Ta4Nb4Ru (10-10) in R3; r²SCAN+rVV10; specific surface energy 2.80 J/m²
BaNb2O6 in Pbam; r²SCAN; calculated band gap Eg 3.09 eV [lab value: BaNb2O6 (C2221): band gap 3.77 eV (powder, diffuse reflectance)]
clinopyroxene SrMnGe2O6; r²SCAN+U; mean atomic volume 13.1 Å3/atom
SrLa2O4 in Fd-3m, temperature: 900, carriers: electrons, doping: 19; r²SCAN; second-best-axis μn at 900 K computed with AMSET 3 cm²/(V s); relative contribution of polar optical phonons to electron scattering in the pure crystal at 900 K 100 %; polar optical phonon scattering rate of electrons in the pure crystal at 900 K 722.3 per ps; μe (n = 10¹⁹ cm⁻³, 900 K, AMSET) 3 cm²/(V s); electrical conductivity at an electron concentration of 10¹⁹ cm⁻³ and 900 K (AMSET) 5 S/cm; AMSET-calculated best-axis power factor (PF) at 900 K, maximized over electron concentration 4.1 μW/(cm K²)